First-principles data

At the PBEsol level, Cu₂CoSnTe₄ [C2] shows a magnetic moment of 0.0 μB per atom.
At the LDA level, ordered Sn₀.₃₇₅Si₀.₁₂₅Ge₀.₅ [P4̄3m] shows a volume of 26 Å³ per atom.
According to PBEsol, lonsdaleite germanium has a lowest optical phonon at the zone centre (negative if imaginary) of 49.39 cm⁻¹.
At the PBE level, PtAl₂ (platinum dialuminide) [I4/mcm] shows a volume of 16 Å³ per atom. As measured, PtAl2 (Fm-3m) has a volume of 17.20 Å³/atom (diffraction).